GaN; PBE0; volume 11.4 Å3/atom; vs expt.: volume = 11.52 Å³/atom (diffraction)